[DFT-r2SCAN] Mn3Si (space group Fm-3m): imaginary part of the interband dielectric function at 0.5 eV = 44, imaginary part of the interband dielectric function at 0.75 eV = 28, imaginary part of the interband dielectric function at 1 eV = 28, imaginary part of the interband dielectric function at 1.25 eV = 23, imaginary part of the interband dielectric function at 1.5 eV = 12, imaginary part of the interband dielectric function at 2 eV = 12
[DFT-r2SCAN] Cr₂RuC (chromium ruthenium carbide) (space group No. 160): optical dielectric constant (real part, 633 nm) = -5.4, imaginary dielectric function ε2(633 nm) = 47
[r2SCAN+rVV10] AuSn₂Se (gold tin selenide) (space group No. 166): electric field gradient Vzz at Sn = 1.60 ×10²¹ V/m², asymmetry parameter of the electric field gradient at Sn = 0.00, electric field gradient Vzz at Se = 2.80 ×10²¹ V/m², asymmetry parameter of the electric field gradient at Se = 0.00
[r2SCAN+U] Li₂CrO₃ (lithium chromium oxide) (space group No. 15): mh* (5° from c) = 3.1 m_e, hole effective mass along b = 3.5 m_e, hole effective mass at 5° from the a* axis = 18 m_e
[DFT-r2SCAN] FrNa₂TaSe₄ (francium sodium tantalum selenide) (space group No. 121): electronic band gap at the r2SCAN level without SOC = 2.41 eV
[r2SCAN+rVV10] CsNaSeCl₆ (space group No. 149): energy spacing of the two uppermost valence bands = 0.22 eV
[DFT-r2SCAN] intermetallic Y₃Rh₂Ir (space group No. 164): ⟨ε2^inter⟩ (800–2500 nm) = 42
[r2SCAN+rVV10] K₄Ru₂OCl₁₀ (potassium μ-oxo-bis(pentachlororuthenate(IV))) (space group No. 139): electron effective mass mn* (density of states) = 20 m_e, effective density of states for electrons at T = 300 K = 2.3e+21 cm^-3, energy of the next conduction band above the lowest one = 0.00 eV, mh = 2.8 m_e, m*_DOS,h = 5.4 m_e, effective density of states in the valence band at 300 K = 3.1e+20 cm^-3
[r2SCAN+rVV10] Sb₂Te₃ (antimony(III) telluride) (space group No. 12): pressure coefficient of the band gap dE_g/dP = -184 meV/GPa, calculated derivative of the band gap with respect to ln V = 4.41 eV, calculated V(∂Eg^dir/∂V) = 2.24 eV, bulk modulus of elasticity = 24.0 GPa [experiment: Sb2Te3 (alpha, rhombohedral, R-3m): bulk modulus = 36.1 GPa (powder, equation of state from earlier experiments)]
[DFT-r2SCAN] Na₃VS₄ (sodium tetrathiovanadate) (space group No. 114): electron effective mass mn* (density of states) = 3.2 m_e, effective density of states for electrons at T = 300 K = 1.4e+20 cm^-3, energy of the next conduction band above the lowest one = 0.00 eV, mh = 4.0 m_e, m*_DOS,h = 4.5 m_e, effective density of states in the valence band at 300 K = 2.4e+20 cm^-3
[DFT-r2SCAN] Sr₄Nb₂O₉ (strontium niobium oxide) (space group No. 2): shear modulus μ = 52.9 GPa, Young's modulus = 138 GPa, Poisson ratio = 0.30, volumetric mass density = 5.21 g/cm^3, bulk modulus of elasticity = 116 GPa, universal anisotropy factor AU = 0.70
[r2SCAN+rVV10] CrPSe₃ (space group No. 11): volumetric mass density = 4.75 g/cm^3
[DFT-r2SCAN] La₄CoSnSb (lanthanum cobalt tin antimonide) (space group No. 63): calculated band gap = 0.00 eV
[DFT-r2SCAN] Zr (zirconium) (space group No. 194): imaginary part of the interband dielectric function at 3 eV = 16, imaginary part of the interband dielectric function at 5 eV = 8.5
[DFT-r2SCAN] CsTcH₂F₈ (space group No. 2): dNN(H–F) = 0.95 Å, dNN(Tc–F) = 1.85 Å, dNN(Cs–F) = 3.06 Å
[DFT-r2SCAN] intermetallic Ta₂Nb₅V (space group No. 139): distance between nearest niobium atoms = 2.82 Å, dNN(Nb–V) = 2.82 Å, dNN(Ta–Nb) = 2.85 Å
[DFT-HSE06] TiP4O12 (space group C2/c): calculated band gap = 4.18 eV
[DFT-r2SCAN] CaPu(BO3)2 (space group R-3): enthalpy of formation = -3.08 eV atom⁻¹
[DFT-HSE06] Sb₂TeCl (space group No. 166): calculated Eg^dir = 0.15 eV, calculated band gap with SOC = 0.00 eV
[r2SCAN+U+rVV10] Tl2MnTeO6 (space group P-31c): ab-plane effective electron mass = 1.4 m_e, me*[001] = 1.8 m_e
[r2SCAN+rVV10] Rb3Ac3NpS8 (space group R-3m): dNN(Np–S) = 2.74 Å, dNN(Ac–S) = 2.97 Å, dNN(Rb–S) = 3.37 Å
[DFT-r2SCAN] Sr₃Ga₂Si (strontium gallium silicide) (space group No. 62): enthalpy of formation = -0.45 eV atom⁻¹
[r2SCAN+rVV10] LaHCl₂ (space group No. 160): electron effective mass mn* (density of states) = 11 m_e, effective density of states for electrons at T = 300 K = 9.2e+20 cm^-3, energy of the next conduction band above the lowest one = 0.10 eV, mh = 3.2 m_e, m*_DOS,h = 11 m_e, effective density of states in the valence band at 300 K = 8.6e+20 cm^-3
[r2SCAN+U] Cd₅V₃O(PO₄)₆ (space group No. 15): hole effective mass along b = 10 m_e